1. Fe2AlGaF10 [C2/m]: HSE computed VBM–CBM gap 3.94 eV
2. Al4AsN3 [Pm-3m, No. 221]: HSE computed VBM–CBM gap 1.46 eV
3. ScTaC2 [R-3m, No. 166]: DFT-LDA computed VBM–CBM gap 0.00 eV
4. TaAsP [C2/m], (010) surface, 10.0 Å film: r2SCAN+rVV10 computed VBM–CBM gap 0.00 eV
5. WMo [Cmmm, No. 65], (010) face, 11.1 Å slab: RPBE computed VBM–CBM gap 0.00 eV
6. Sc2YInO6 [R3, No. 146]: HSE computed VBM–CBM gap 5.47 eV
7. Sb4Se5S, sheet: PBE+D3 computed VBM–CBM gap 0.53 eV
8. K2Te [Fm-3m, No. 225], (111) face, 9.5 Å slab: GGA-PBEsol computed VBM–CBM gap 2.02 eV
9. Al4PAs2Sb [R3m], (11-20) surface, 10.2 Å film: r²SCAN computed VBM–CBM gap 0.67 eV
10. PtNi4Al5 [P4/mmm], (110) surface, 6.1 Å film: GGA-PBEsol computed VBM–CBM gap 0.00 eV
11. B1 YN, (110) face, 5.2 Å slab: vdW-DF-C09 computed VBM–CBM gap 0.00 eV [experimental value: bulk YN (Fm-3m): band gap 1.5 eV]
12. YNbPd, (110) film, ~9 Å thick: GGA-PBE computed VBM–CBM gap 0.00 eV
13. InGaP2 [Pmn21, No. 31], (100) face, 6.0 Å slab: HSEsol computed VBM–CBM gap 1.75 eV [experimental value: bulk InGaP2 (alloy, F-43m): band gap 1.9 eV (295 K)]
14. CdBeSeTe [P3m1, No. 156], (11-20) face, 10.4 Å slab: PBE+D3(BJ) computed VBM–CBM gap 1.83 eV
15. Sc2InN3 [P21/m]: HSE computed VBM–CBM gap 2.35 eV
16. BN [P-6m2, No. 187]: HSE06@PBE computed VBM–CBM gap 5.63 eV [experimental value: optical gap 6.04 eV (deep-UV cryogenic micro-photoluminescence of the exciton)]
17. TiMo, (010) film, parent-cubic {110} orientation, with a thickness of about 12 Å: GGA-PBE computed VBM–CBM gap 0.00 eV
18. SnGe2SeTe2 [P3m1, No. 156]: GGA-PBE computed VBM–CBM gap 0.49 eV
19. hexagonal close-packed Pb, (0001) face, 17.5 Å slab: r²SCAN computed VBM–CBM gap 0.00 eV [experimental value: bulk Pb (Fm-3m): band gap 0 eV (a metal, no gap)]
20. InGaPSb [R3m], (11-20) surface, 4.2 Å film: GGA-PBEsol computed VBM–CBM gap 1.37 eV
21. CaCdF4 [P4/mmm, No. 123], (101) face, 12.7 Å slab: PBE0@PBE computed VBM–CBM gap 7.03 eV
22. HfZrO4 [Pc, No. 7], (010) face, 15.9 Å slab: GGA-PBE computed VBM–CBM gap 3.80 eV
23. GeSb2Se2Te2 [R3m, No. 160], sheet, 2-layer-thick film: WC computed VBM–CBM gap 0.00 eV
24. HfGeO4 [Cmmm, No. 65], (100) face, 9.8 Å slab: HSE06@PBE computed VBM–CBM gap 2.19 eV
25. AgCu [R-3m, No. 166], (11-20) face, 6.9 Å slab: WC computed VBM–CBM gap 0.00 eV
26. thiospinel NiCo2S4: GGA-PBEsol computed VBM–CBM gap 0.00 eV [experimental value: band gap 0 eV (spinel, metallic, no gap)]
27. CdO [F-43m], (110) surface, 7.3 Å film: RPBE+D3 computed VBM–CBM gap 0.72 eV [experimental value: CdO (Fm-3m): optical gap 2.3 eV (undoped)]
28. scrutinyite-type SnO2: r²SCAN computed VBM–CBM gap 1.99 eV [experimental value: SnO2 (Pbcn): band gap 3.74 eV (film, optical transmission)]
29. Ga2AlAs3 [I-4m2, No. 119], (100) face, 4.1 Å slab: HSEsol computed VBM–CBM gap 2.32 eV
30. Rb2Cs2Se3S3 [Cm, No. 8]: PBE0@PBE computed VBM–CBM gap 2.64 eV
31. Al3Sb2P [I-4m2, No. 119]: HSE computed VBM–CBM gap 1.49 eV
32. Ag2S [Cmcm, No. 63], (010) face, 14.8 Å slab: r²SCAN computed VBM–CBM gap 1.68 eV [experimental value: bulk Ag2S (α, monoclinic): band gap 1.0 eV (298 K, approximate value)]